{"compound": "B2AsSb", "space_group": "P-4m2", "method": "rSCAN", "E_form [eV per atom]": 0.18}
{"compound": "cubic RuRh₃", "space_group": "Pm3̄m", "method": "optB86b-vdW", "E_form [eV per atom]": 0.04}
{"compound": "tetragonal LiAlGeO₄", "space_group": "I4̄", "method": "DFT-PBEsol", "E_form [eV per atom]": -2.33}
{"compound": "Ni2ZrSi2", "space_group": "I4/mmm", "method": "DFT-PBEsol", "E_form [eV per atom]": -0.90}
{"compound": "tetragonal TiSiC₂", "space_group": "P4̄m2", "method": "DFT-PBE", "remark": "doubtful: it includes the strain energy of another functional's geometry", "E_form [eV per atom]": -0.05}
{"compound": "Nb₂CIn MAX phase", "method": "MACE-MPA-0 (machine-learned potential)", "E_form [eV per atom]": -0.46}
{"compound": "A15 V₃Pt", "method": "DFT (LDA)", "E_form [eV per atom]": -0.46}
{"compound": "cubic ordered CaTe₀.₂₅S₀.₇₅", "space_group": "Pm3̄m", "method": "DFT-PBE", "E_form [eV per atom]": -1.95}
{"compound": "Ta2RhAl5", "space_group": "P4/mmm", "method": "optB86b-vdW", "E_form [eV per atom]": -0.25}
{"compound": "AgGaTe2", "space_group": "I-42d", "method": "DFT-PBEsol", "E_form [eV per atom]": -0.23, "measured": "formation enthalpy -140.2 kJ/mol"}
{"compound": "shandite-type Rh₃Sn₂S₂", "method": "DFT-PBEsol", "E_form [eV per atom]": -0.57}
{"compound": "CsCl-type GaRu", "method": "DFT-r2SCAN", "E_form [eV per atom]": -0.33, "measured": "formation enthalpy -0.367 eV per atom (give or take 0.024, by direct synthesis calorimetry)"}
{"compound": "cubic TiSiO₄", "space_group": "F4̄3m", "method": "DFT-PBEsol", "E_form [eV per atom]": -2.96}
{"compound": "AlB2-type MgB₂", "method": "PET-OMAD-S (machine-learned potential)", "E_form [eV per atom]": -0.14, "measured": "formation enthalpy -13.3 kcal/mol (298 K)"}
{"compound": "orthorhombic SiTiC", "space_group": "Cmmm", "method": "DFT-PBEsol", "E_form [eV per atom]": -0.11}
{"compound": "cubic LiGa₂", "space_group": "Fm3̄m", "method": "PET-MAD-S 1.6 (machine-learned potential)", "E_form [eV per atom]": 0.02}